First-principles data

Compound  Space group  System  Functional  Remark  Result  experiment
orthorhombic InGa2AlP2N2  Pmm2  -  SCAN  -  computed bandgap energy 0.0 eV  -
tetragonal NbAs  I41md  (100) plane strained biaxially by -2.4%  SOGGA11  without LO-TO splitting  highest optical phonon frequency at Γ 265 cm-1  unstrained NbAs (non-centrosymmetric body-centred tetragonal (NbAs type), I41md): highest zone-centre phonon 268.2 cm⁻¹ (single crystal, 300 K, polarized micro-Raman)